DFT results

| formula | symmetry | case | method | volume [Å³/atom] | experiment |
|---|---|---|---|---|---|
| Nb5Mn5Si6 | P31m | 4 GPa | PBE | 14.0 | - |
| SnSi4Ge5 | I-4m2 | -1% strain applied along the [001] axis | PET-OMAD-S (machine-learned potential) | 22.4 | - |
| LiBiCr4O8 | I-4m2 | +2.4% strain applied along the [100] axis | SevenNet-l3i5 (machine-learned potential) | 11.9 | - |
| HfSiCN | R3m | - | PBEsol | 9.9 | - |
| GaAl5P6 | P3m1 | - | SevenNet-0 (machine-learned potential) | 20.9 | - |
| CaLiAs | P-62m | - | PET-OMAD-S (machine-learned potential) | 20.3 | - |
| rock-salt AgF | Fm-3m | - | PBE+rVV10L | 15.3 | volume = 14.89 Å³/atom (diffraction) |
| C5Si | P3m1 | (0001) in-plane biaxial strain of -0.75% | r²SCAN | 7.1 | - |
| beta-iron monoboride | Pnma | +2.25% strain applied along the [010] axis | PBE | 8.0 | unstrained FeB (Pnma): volume = 8.23 Å³/atom (300 K, diffraction) |
| Na2TiWO6 | R3 | - | SevenNet-l3i5 (machine-learned potential) | 11.6 | - |
| MnPtNi6 | Pmm2 | - | MACE-MPA-0 (machine-learned potential) | 11.8 | - |
| zirconium orthosilicate | Cmmm | - | r²SCAN | 10.3 | ZrSiO4 (I41/amd): volume = 10.99 Å³/atom (diffraction) |
| NaBaSnBiO6 | F-43m | - | PBEsol | 14.3 | - |
| potassium lutetium sulfide | R-3m | 1 GPa | PBE | 24.6 | KLuS2 (R-3m) at ambient pressure: volume = 24.61 Å³/atom (301 K, diffraction) |
| anatase TiO2 | I41/amd | +3% biaxial strain in the (001) plane | PET-MAD-S 1.6 (machine-learned potential) | 11.6 | unstrained TiO2 (I41/amd): volume = 11.36 Å³/atom (diffraction) |
| RuCo4Si10 | C2/m | -1.5% strain applied along the [010] axis | PBE | 13.1 | - |
| Mo5Ge3 | I4/mcm | -1.6% biaxial strain in the (001) plane | PBE | 15.0 | - |
| NiAs-type chromium antimonide | - | 10 GPa | LDA | 17.1 | CrSb (P63/mmc) at ambient pressure: volume = 19.88 Å³/atom (diffraction) |
| Cs4BiTaCl12 | P-3m1 | - | PBE | 37.4 | - |
| RhNiAl2 | P4/mmm | - | PET-OMat-S (machine-learned potential) | 12.9 | - |
| cubic perovskite SrTaO3 | Pm-3m | - | LDA | 12.6 | - |
| YLuAl2O6 | I-42m | - | r²SCAN | 9.9 | - |
| CoCu | Pm-3m | - | MACE-MPA-0 (machine-learned potential) | 11.7 | - |
| alpha-germanium monosulfide | - | - | LDA | 19.0 | volume = 20.48 Å³/atom (diffraction) |
| NaLiO2 | P6_3/mmc | - | r²SCAN | 10.3 | - |
| RuNiSi4 | R-3m | - | PBEsol | 14.0 | - |
| MgHf2Nb | Pmm2 | - | PET-OMAD-S (machine-learned potential) | 20.2 | - |
| W2MoC3 | P-6m2 | - | PBE | 10.5 | - |
| TaIrCo2 | P4/mmm | - | MACE-MPA-0 (machine-learned potential) | 13.2 | - |
| Sc2PbZrO6 | Pmn21 | - | PBE | 12.8 | - |
| Hf2Ti2CrC5 | R-3m | +2% biaxial strain in the (0001) plane | PBEsol | 10.7 | - |
| RbSrLaTeO6 | F-43m | - | PET-OMat-S (machine-learned potential) | 16.0 | - |